Computed values

Within SevenNet-l3i5 (machine-learned potential), a two-dimensional (2D) nanosheet of TaMoSe4 (+1.2% in-plane biaxial strain) is found to have a strain energy per atom of 3.611 meV/atom and an average in-plane stress σ2D (+ tensile, − compressive) of 1.418 N/m. Within HSE06@PBE, YAuO2 (space group P6_3/mmc) (under biaxial strain of +3% in the (0001) plane) is found to have a theoretical smallest valence-to-conduction band gap at the same k-point of 3.554 eV. ordered Ge0.0625Si0.9375 (space group Amm2) was studied in optB88-vdW, where its theoretical smallest valence-to-conduction band gap at the same k-point equals 0.886 eV. Within PBE+D3, beta-indium monoselenide (space group P6_3/mmc) (under biaxial strain of -0.8% in the (0001) plane) (remark: without LO-TO splitting) is found to have a maximum zone-center phonon frequency (no LO-TO splitting) of 230 cm-1. Measurements on unstrained InSe (P63/mmc) find a highest zone-centre phonon of 226.7 cm⁻¹ (single crystal, Raman). Ge3SSe2 (space group P-3m1) was studied in MACE-MPA-0 (machine-learned potential), where its volume per atom equals 21.9 Å3/atom. ordered Ga0.5Al0.5P (space group R3m) was studied in PBEsol, where its lowest zone-centre optic mode frequency (negative when imaginary) equals 89.52 cm-1. SbTaCl8 (space group P2) was studied in PBE+D3(BJ) (remark: without LO-TO splitting), where its maximum zone-center phonon frequency (no LO-TO splitting) equals 390 cm-1. SrGe2 (space group P-3m1) was studied in PBEsol, where its unit-cell parameter a equals 4.110 Å, its length of lattice vector c equals 5.071 Å, its ρ equals 5.214 g/cc and its mean NN distance equals 2.755 Å. In the lab, it shows a = 4.104, c = 5.165 Å (diffraction). Within LDA, Cd2SeTe (space group R-3m) is found to have a DOS within ~0.2 eV of EF of 0.338 states/eV per atom and a Fermi velocity averaged over the Fermi surface of 4.832 10⁵ m/s. BaAl2HfO6 (space group P4/mmm) was studied in MACE-MPA-0+D3(BJ) (machine-learned potential), where its Voigt–Reuss–Hill shear modulus equals 95.92 GPa, its E_Hill equals 245.6 GPa, its elastic constant C11 equals 285.6 GPa, its elastic constant C12 equals 174.3 GPa, its elastic constant C13 equals 109.1 GPa and its elastic constant C33 equals 323.0 GPa. HfGeO4 (hafnium germanate) (space group P-4m2) was studied in HSE06@PBE, where its theoretical E_gap equals 2.28 eV. NaZnP (space group P4/nmm) was studied in MACE-MPA-0 (machine-learned potential), where its elastic constant C44 equals 22.49 GPa, its ν (Hill average) equals 0.282, its isotropic aggregate VP equals 4.744 km/s, its transverse wave speed cT in a polycrystalline solid equals 2.615 km/s and its Debye temperature (elastic) equals 323.7 K.